When the (11-20) surface of In4AlN2Sb3 (space group R3m) (8.3 Å film) is calculated with r2SCAN+D3(BJ)-ATM, the calculated direct band gap is 0.205 eV.

We ran PBE0@PBE on GaS (space group P6₃mc) and found that its calculated direct band gap is 3.099 eV. Experimentally, GaS (P63/mmc) has a smallest direct gap of 2.83 eV (single crystal, 298 K, peak position, possibly excitonic, reflection peak).

We ran PBE0@PBE on MgZn₃O₄ (space group Cm) and found that its calculated direct band gap is 3.748 eV. In experiments on MgZn3O4 (alloy, P63mc), the band gap is 3.83 eV (film, optical absorption).

We ran DFT-PBE on Zn₂SSe(101̄0) surface (space group P6₃mc) (3.4 Å film) and found that its calculated direct band gap is 2.231 eV.

We ran PBE+D3 on a sheet of LiBiCl4 (space group C2/m) (2 layers) and found that its calculated direct band gap is 3.115 eV.

When the (11-20) surface of In3As2Sb (space group P3m1) (6.6 Å film) is calculated with DFT (LDA), the calculated direct band gap is 0.569 eV.

When cristobalite SiO₂(001) surface (space group P4₁2₁2) (8.6 Å film) is calculated with DFT-PBE, the calculated direct band gap is 3.800 eV. Experiment gives bulk SiO2 (P42/mnm) an optical gap of 8.75 eV (single crystal, 290 K, optical absorption threshold).

We ran PBE+D3 on BiAsO4 (space group I41/a) and found that its calculated direct band gap is 2.930 eV.

We ran HSE06@PBE on the (110) surface of MgO (space group Fm-3m) (6.0 Å film) and found that its calculated direct band gap is 3.603 eV. When bulk MgO (magnesia, Fm-3m) is measured, the band gap is 7.8 eV.

When the (010) surface of HgP4 (space group P21/c) (7.8 Å film) is calculated with HSE06@PBE, the calculated direct band gap is 1.190 eV.

We ran DFT-r2SCAN on CaC₂ (space group I4/mmm) and found that its calculated direct band gap is 2.717 eV.

We ran HSE06@PBE on the (110) surface of Cs2Au2Br3Cl3 (space group Fmm2) (8.0 Å film) (remark: doubtful: the k-mesh, or the interpolation on it, may be too coarse) and found that its calculated direct band gap is 2.412 eV.

We ran DFT (LDA) on Sc₃AlN₄(010) surface (space group C2/m) (7.7 Å film) and found that its calculated direct band gap is 0.517 eV.

When K₂PtC₂(112̄0) surface (space group P3̄m1) (7.6 Å film) is calculated with HSE06@PBE, the calculated direct band gap is 1.142 eV.

We ran DFT-PBE on Sc₂AlN₃(001) surface (space group I4/mmm) (6.5 Å film) and found that its calculated direct band gap is 0.795 eV.

We ran HSE06@PBE on the (001) surface of CaI2 (space group Pnnm) (13.7 Å film) and found that its calculated direct band gap is 4.783 eV.

We ran DFT-PBE on hexagonal CdSe(112̄0) surface (6.4 Å film) and found that its calculated direct band gap is 1.790 eV. When bulk CdSe (P63mc) is measured, the band gap is 1.74 eV (300 K).

When InAlO₃(101̄0) surface (space group P6₃/mmc) (5.6 Å film) is calculated with PBE0@PBE, the calculated direct band gap is 3.900 eV.

We ran PBE0@PBE on the (101̄1) face of lonsdaleite (C) (space group P6₃/mmc) (4.8 Å film, hydrogen-capped) and found that its calculated direct band gap is 4.563 eV. Experiment gives bulk C (diamond, Fd-3m) a smallest direct gap of 7.4 eV (298 K).

When InGaSe₂ (space group R3m) is calculated with PBE0@PBE (remark: doubtful: the step to a band edge, which was taken from another method's bands, may not hold here), the calculated direct band gap is 1.232 eV.

We ran DFT-HSE06 on CuPt-ordered InAlP₂(112̄0) surface (4.0 Å film) and found that its calculated direct band gap is 2.933 eV. When Al0.5In0.5P (alloy, F-43m) is measured, the smallest direct gap is 2.61 eV (film, 6e+17 carriers per cm³, p-type cladding layer in laser structure, photoreflectance).

When ferroelectric LiNbO₃(112̄0) surface (space group R3c) (10.1 Å film) is calculated with HSE06@PBE, the calculated direct band gap is 5.075 eV. In experiments on bulk LiNbO3 (R3c), the smallest direct gap is 3.9 eV (single crystal, 298 K, direct transition).

We ran DFT-HSE06 on a sheet of ScHO2 (space group Cmc21) (2 layers) and found that its calculated direct band gap is 5.439 eV.

When an isolated sheet of MoWS₄ (space group Cm) (2 layers) is calculated with PBE+D3(BJ), the calculated direct band gap is 1.685 eV. When bulk Mo0.5W0.5S2 (alloy, 2H, P63/mmc) is measured, the smallest direct gap is 1.94 eV (80 K, reflectance spectroscopy).

When a sheet of 4H-SnSe2 (space group P63mc) (3 layers) is calculated with r2SCAN+D3(BJ), the calculated direct band gap is 1.056 eV. As measured, bulk SnSe2 (CdI2 type, P-3m1) has a smallest direct gap of 1.62 eV (single crystal, 300 K, forbidden direct transitions, optical absorption edge).

When K₂SnTe₃(001) surface (space group Cmce) (8.8 Å film) is calculated with AM05, the calculated direct band gap is 1.380 eV.

We ran r2SCAN+rVV10 on a (001) film of FeSi (about 9 Å thick, with Pd for the outermost Fe) (remark: doubtful: the gap is so narrow that the bands may be crossed or inverted) and found that its calculated direct band gap is 0.247 eV.

When Rb₂PtC₂(112̄0) surface (space group P3̄m1) (5.5 Å film) is calculated with HSE06@PBE, the calculated direct band gap is 1.838 eV.

We ran HSE06@PBE on an isolated sheet of InGaSSe (space group P3m1) (2 layers) and found that its calculated direct band gap is 1.893 eV.

When NaLiCl₂(110) surface (space group P4/mmm) (13.4 Å film) is calculated with DFT-r2SCAN, the calculated direct band gap is 6.223 eV.

When Tl₂AlInSe₄ (space group I4̄2m) is calculated with HSE06@PBE, the calculated direct band gap is 1.154 eV.

When an isolated sheet of Mo₂S₃Se (space group Cm) (2 layers) is calculated with HSE06@PBE, the calculated direct band gap is 1.783 eV.